First-principles data

[SevenNet-0 (machine-learned potential)] CeZr (R-3m), +0.5% biaxial strain in the (0001) plane: energy difference ΔE with respect to the unstrained lattice = 0.047 meV/atom, average of the two in-plane principal stresses (tension taken as positive) = 0.057 GPa
[PBEsol] orthorhombic Hf₂ZrTiO₈ (C222): electron effective mass m* = 0.86 m0
[PBEsol] trigonal GaAlN₂ (P3m1), +1.5% biaxial strain in the (10-10) plane: lattice parameter c = 15.50 Å, calculated density = 4.646 g/cc, mean NN distance = 1.923 Å, minimum distance from N to its nearest neighbors = 1.911 Å, maximum first-shell N–neighbour separation r_max = 1.983 Å, out-of-plane strain normal to (101̄0) = -0.928 %
[optB86b-vdW] trigonal Mn₃S₂Te (P3m1) (remark: not the ground state): net magnetic moment μ = 2.4 μB/atom
[PBEsol] monoclinic WMoO₆ (P2₁): ΔE_f = -2.1 eV atom⁻¹
[PBEsol] orthorhombic Ag₆SnSb (Pmm2), +2% biaxial strain in the (001) plane: maximum first-shell Ag–neighbour separation r_max = 3.084 Å, out-of-plane strain normal to (001) = -2.341 %
[PET-OMat-S (machine-learned potential)] monoclinic TaMo₃CN (Cm), +2.25% biaxial strain in the (001) plane, other dimensions held: energy difference ΔE with respect to the unstrained lattice = 22.00 meV/atom, average of the two in-plane principal stresses (tension taken as positive) = 11.77 GPa
[optB88-vdW] WMo2ReSe8 (Pmm2), +2% biaxial strain in the (010) plane, other dimensions held: DOS within ~0.4 eV of E_F = 0.272 states/eV per atom, energy difference ΔE with respect to the unstrained lattice = 8.581 meV/atom, average of the two in-plane principal stresses (tension taken as positive) = 2.978 GPa
[PBEsol] monoclinic In₂Al₅ (C2/m), +1% biaxial strain in the (100) plane: DOS within ~0.2 eV of E_F = 0.383 states/eV per atom
[CHGNet 0.3.0 (machine-learned potential)] rhombohedral neodymium oxide fluoride (R3̄m), -4.5% biaxial strain in the (0001) plane: energy difference ΔE with respect to the unstrained lattice = 36.58 meV/atom, average of the two in-plane principal stresses (tension taken as positive) = -9.179 GPa
[PBE] tetragonal LaMn₂Ge₂ (I4/mmm), -3% biaxial strain in the (001) plane: DOS within ~0.2 eV of E_F = 0.655 states/eV per atom, spin polarization near the Fermi level = -20.35 %, largest on-site spin moment = 2.154 μB, energy difference ΔE with respect to the unstrained lattice = 18.42 meV/atom, average of the two in-plane principal stresses (tension taken as positive) = -5.174 GPa; vs experimental value: LaMn2Ge2 (I4/mmm): ordered moment = 3.13 μB (for Mn, roughly, the total of in-plane spiral and ferromagnetic components, at 28 K, by neutron diffraction, on a powder)
[revPBE+D3(BJ)] monoclinic Cd₄SSeTe₂ (Pm) (remark: doubtful: the gap is so narrow that the bands may be inverted): harmonic average of the effective mass of holes over crystal directions = 0.137 m0
[PBE] orthorhombic HfMoP₂ (Imm2), -3.6% uniaxial strain along [100]: calculated band-gap energy = 0.0 eV
[PET-OMAD-S+D3(BJ) (machine-learned potential)] rhombohedral Ga₂TeSe (R3m), -1.2% biaxial strain in the (0001) plane: mean atomic volume = 25 Å3/atom
[r2SCAN] hexagonal Mg₂Ni, +1% biaxial strain in the (11-20) plane: DOS within ~0.4 eV of E_F = 0.483 states/eV per atom
[RPBE] tetragonal Pb₂HfSnO₆ (P4mm): electron effective mass m* = 0.36 m0